Simulation summary

We ran r²SCAN on Se_{Sb} (next to 1 Al and 3 Ga) in trigonal Ga2AlPSb2 in P3m1, #156 (1 in 8) and found that its lattice constant a is 4.205 Å, its lattice constant c is 10.19 Å, its mean distance from the doped site to its 4 nearest neighbours is 2.595 Å and its change in volume per atom is -0.614 %.
When Pt substituting for Fe in H2PbFe2As2O10 in C2/m (16.7% Pt) is calculated with HSE06 (remark: not the ground state), the computed gap between filled and empty levels is 0.303 eV, the net spin moment of the cell is 24 μB and the largest spin moment on one atom is 3.998 μB.
We ran r²SCAN on orthorhombic copper antimony disulfide in Pnma, #62 and found that its formation energy is -0.34 eV/atom. In the lab, CuSbS2 (Pnma) shows a formation enthalpy of -119 kJ/mol (298 K, EMF).
We ran TPSS on orthorhombic magnesium dichloride in Pmma, #51 and found that its computed band gap is 4.74 eV. In experiments on MgCl2 (R-3m), the band gap is 9.2 eV.
When monoclinic Al6As2PSb3 in Cm, #8 is calculated with PET-OMat-S (machine-learned potential), the formation energy is -0.29 eV/atom.
When tetragonal ScGe2NbO8 in I-4, #82 is calculated with PBEsol, the lattice constant a is 4.793 Å and the lattice constant c is 10.41 Å.
When α-PbO2-type SnO2 in Pbcn is calculated with r²SCAN, the lattice constant a is 4.732 Å, the lattice constant b is 5.743 Å, the lattice constant c is 5.238 Å, the density is 7.032 g/cm³, the mean distance to the nearest neighbour is 2.035 Å and the mean distance from Sn to its 6 nearest neighbours is 2.069 Å. Experiment gives it a = 4.714, b = 5.727, c = 5.214 Å (powder, X-ray diffraction, on the paper's own axes). Experiment gives SnO2 (phase not stated) a density of 6950 kg/m³ (tetragonal).
We ran LDA on monoclinic SbTaSe4 in Cm, #8 (remark: doubtful: it includes the strain energy of another functional's geometry) and found that its formation energy is -0.40 eV/atom.
We ran WC on monoclinic intermetallic AgCu2Al3 in P2/m, #10 and found that its density of states within about 0.4 eV of the Fermi level is 0.315 states/eV per atom.
When neutral Ge_{i} in trigonal ordered Ge0.25Si0.75 in P3m1, #156 (36-atom cell) is calculated with PBE (remark: doubtful), the net spin moment of the cell is 0.248 μB and the largest spin moment on one atom is 0.027 μB.
When vanadium substituting for Ti in Ti2CGe MAX phase (1 in 16) is calculated with PBE, the lattice constant a is 3.080 Å, the lattice constant c is 12.99 Å, the mean distance from the doped site to its 3 nearest neighbours is 2.070 Å and the change in volume per atom is -0.837 %.
When the (100) facet of monoclinic intermetallic NbW2Mo2 in C2/m, #12 (13.1 Å film) is calculated with PBE, the work function is 4.33 eV.
When the (010) facet of orthorhombic platinum monogermanide (3.7 Å film) is calculated with WC (remark: doubtful: it includes the strain energy of another functional's geometry), the surface energy is 1.09 J/m2.
When neutral V_{P} (next to 4 Ga) in monoclinic InGaPAs in Cm, #8 (36-atom cell) is calculated with PBE, the computed widest gap near the Fermi level is 0.256 eV and the computed gap between filled and empty levels is 0.000 eV.
We ran WC on Cl_{Se} (site 1 of 3) in trigonal Mg6S2Se3Te in P3m1, #156 (1 in 12) (remark: doubtful: the moment doesn't fit the electron count, so bands are partly filled on this k-mesh) and found that its net spin moment of the cell is 0.556 μB and its largest spin moment on one atom is 0.063 μB.
When a 2D slab of ordered GeS0.5Se0.5 is calculated with LDA, the ionization potential is 4.60 eV.